Benchmark for BaCeI4 (C2/c)

Volume. Calculations give 42.34 Å³/atom with r²SCAN+U. In the lab it is 40.05 Å³/atom (diffraction).